First-principles data

- Cs2Mg2Si2O7 (P-31m): r2SCAN meta-GGA formation energy -2.59 eV per atom
- Fr2MoCuI6 (Fm-3m): r2SCAN meta-GGA (remark: not the ground state; without LO-TO splitting) highest zone-center phonon 161 cm⁻¹
- WPt5 (P-62m), uniaxial strain ε = +2% along [1-100]: r2SCAN meta-GGA (remark: without LO-TO splitting) highest zone-center phonon 184 cm⁻¹
- CdIn2PbO6 (R3): DFT (PBEsol) formation energy -1.31 eV per atom
- Cd2OS (Pnma): PBE0-1/3 theoretical smallest direct gap 2.377 eV
- PtRhCuAl3 (Pmm2): vdW-DF-cx density of states within about 0.2 eV of the Fermi level 0.453 states/eV per atom
- NbAu4 (C2/m): DFT (PBEsol) mean distance from the Nb site to its 12 nearest neighbours 2.873 Å
- Ga6Se5S (P3m1), at 6 GPa: r2SCAN+D3(BJ)-ATM theoretical band gap 1.06 eV
- Cs3Cd2Cl7 (I4/mmm): DFT (PBEsol) (remark: without LO-TO splitting) highest zone-center phonon 230 cm⁻¹
- Bi2O3 (Fdd2): HSE06 hybrid DFT theoretical band gap 2.50 eV; vs experiment: Bi2O3 (α): band gap 2.85 eV (indirect)
- Rh3NiGa2 (P-3m1): PET-OMat-S (machine-learned potential) lowest optical phonon at the zone centre (negative if imaginary) 112.0 cm⁻¹
- TaIr2 (Cmcm): vdW-DF-C09 density of states within about 0.2 eV of the Fermi level 0.697 states/eV per atom
- CsYHgF6 (P312): DFT-LDA volume 20.4 Å³ per atom
- SnCdS2 (P3m1): PET-MAD-S 1.6 (machine-learned potential) (remark: without LO-TO splitting) highest zone-center phonon 300 cm⁻¹
- Ba2SrNa (Cmmm), on the lattice of Ba2SrCa: r2SCAN meta-GGA mean distance to the nearest neighbour 4.071 Å, mean distance from the Na site to its 14 nearest neighbours 4.381 Å
- Ba2H3Br (P-3m1), +1.5% shear strain between [11-20] and [1-100]: DFT (PBEsol) energy relative to the unstrained cell 0.326 meV/atom, shear stress 0.336 GPa
- Sc3Mo (Immm): rMS-RPBEl density of states within about 0.2 eV of the Fermi level 1.157 states/eV per atom, mean Fermi velocity 2.100 10⁵ m/s
- In3BP2As2 (Amm2): HSE06 hybrid DFT volume 23.1 Å³ per atom
- TaInS2 (P-6m2), uniaxial strain ε = -1.2% along [0001]: HSE06 hybrid DFT theoretical band gap 0.00 eV
- Ruddlesden-Popper Ba2SnO4 (I4/mmm), -0.5% uniaxial strain along [001]: GW (G₀W₀@HSE06) theoretical smallest direct gap 5.502 eV
- MgIrRhAl (F-43m): DFT (PBEsol) theoretical band gap 0.00 eV
- GaBNAs (P-6m2), under biaxial strain of -3% in the (0001) plane, other dimensions fixed: GLLB-SC theoretical band gap 0.47 eV
- wurtzite cadmium monoxide (P63mc), +1.5% (10-10) biaxial strain: r2SCAN meta-GGA (remark: without LO-TO splitting) highest zone-center phonon 442 cm⁻¹; vs experiment: unstrained CdO (rocksalt, Fm-3m): highest zone-centre phonon 262 cm⁻¹ (infrared measurements)
- MgRuAs (P4/nmm): DFT-LDA density of states within about 0.2 eV of the Fermi level 0.558 states/eV per atom